Computed values

| crystal | space group | case | method | result | experiment |
|---|---|---|---|---|---|
| NbRuPtCu | P4mm | - | r2SCAN meta-GGA | D(E) averaged from about 0.2 eV below to about 0.2 eV above EF 0.279 states/eV per atom; mean magnitude of the group velocity on the Fermi surface 3.901 10⁵ m/s | - |
| rock-salt TaC | - | at 10 gigapascals | GGA-PBEsol | D(E) averaged from about 0.2 eV below to about 0.2 eV above EF 0.302 states/eV per atom; mean magnitude of the group velocity on the Fermi surface 9.839 10⁵ m/s; Drude plasma energy ħω_p averaged over directions 8.445 eV; (ρλ)_avg over directions 6.837 10⁻¹⁶ Ω m² | TaC (Fm-3m) at ambient pressure: plasma energy = 7.9 eV (fit to optical phase data) |
| Li2Sn | P63/mmc | on the lattice of Ti2Sn | GGA-PBE | D(E) averaged from about 0.2 eV below to about 0.2 eV above EF 0.287 states/eV per atom | - |
| Zr3WN4 | Pm-3m | - | DFT-LDA | D(E) averaged from about 0.2 eV below to about 0.2 eV above EF 0.478 states/eV per atom | - |
| hexagonal close-packed Mg | - | - | revTPSS | D(E) averaged from about 0.2 eV below to about 0.2 eV above EF 0.408 states/eV per atom; mean magnitude of the group velocity on the Fermi surface 9.803 10⁵ m/s | - |
| face-centered cubic Al | - | - | PW91 | D(E) averaged from about 0.2 eV below to about 0.2 eV above EF 0.390 states/eV per atom; mean magnitude of the group velocity on the Fermi surface 15.03 10⁵ m/s | - |
| Ag | Fm-3m | -3% biaxial strain in the (001) plane | PBE+D3(BJ) | D(E) averaged from about 0.2 eV below to about 0.2 eV above EF 0.261 states/eV per atom; mean magnitude of the group velocity on the Fermi surface 14.25 10⁵ m/s; Drude plasma energy ħω_p averaged over directions 9.279 eV; intraband plasma frequency ωp (E ∥ ab) 9.270 eV; unscreened plasma frequency along c 9.296 eV; (ρλ)_avg over directions 8.329 10⁻¹⁶ Ω m² | unstrained Ag (Fm-3m): plasma energy = 9.2 eV (optical constants), plasma energy = 9 eV, plasma energy = 9.01 eV |
| LiRuAl2 | Fm-3m | - | GGA-PBEsol | D(E) averaged from about 0.2 eV below to about 0.2 eV above EF 0.382 states/eV per atom; mean magnitude of the group velocity on the Fermi surface 7.327 10⁵ m/s; polycrystalline shear modulus in the Voigt-Reuss-Hill approximation 65.14 GPa; Hill-averaged Young's modulus 167.7 GPa; C11 172.8 GPa; C12 110.9 GPa | - |
| L12 Pt3Zn | - | - | GGA-PBEsol | D(E) averaged from about 0.2 eV below to about 0.2 eV above EF 0.847 states/eV per atom; mean magnitude of the group velocity on the Fermi surface 4.493 10⁵ m/s; Drude plasma energy ħω_p averaged over directions 6.459 eV; (ρλ)_avg over directions 6.774 10⁻¹⁶ Ω m² | - |
| TiP-type ZrAs | P63/mmc | - | r2SCAN meta-GGA | D(E) averaged from about 0.2 eV below to about 0.2 eV above EF 0.323 states/eV per atom | - |
| Heusler HfCu2Al | Fm-3m | - | DFT-LDA | D(E) averaged from about 0.2 eV below to about 0.2 eV above EF 0.296 states/eV per atom; mean magnitude of the group velocity on the Fermi surface 7.686 10⁵ m/s | - |
| rock-salt ScSb | - | at 3 gigapascals | GGA-PBEsol | D(E) averaged from about 0.2 eV below to about 0.2 eV above EF 0.183 states/eV per atom; mean magnitude of the group velocity on the Fermi surface 7.108 10⁵ m/s; Drude plasma energy ħω_p averaged over directions 3.207 eV; (ρλ)_avg over directions 34.69 10⁻¹⁶ Ω m² | - |
| WC-type MoP | - | ε_[0001] = +0.8%, uniaxial | PW91 | D(E) averaged from about 0.2 eV below to about 0.2 eV above EF 0.402 states/eV per atom; mean magnitude of the group velocity on the Fermi surface 6.049 10⁵ m/s; strain energy 1.112 meV per atom; uniaxial stress (tension positive) 3.038 GPa | - |
| hcp Os | - | at 3 gigapascals | GGA-PBE | D(E) averaged from about 0.2 eV below to about 0.2 eV above EF 0.582 states/eV per atom; mean magnitude of the group velocity on the Fermi surface 8.084 10⁵ m/s | - |
| AlB2-type ZrB2 | - | - | RPBE | D(E) averaged from about 0.2 eV below to about 0.2 eV above EF 0.103 states/eV per atom | - |
| NiAs-type IrSn | P63/mmc | - | optB88-vdW | D(E) averaged from about 0.2 eV below to about 0.2 eV above EF 0.450 states/eV per atom; mean magnitude of the group velocity on the Fermi surface 7.073 10⁵ m/s | - |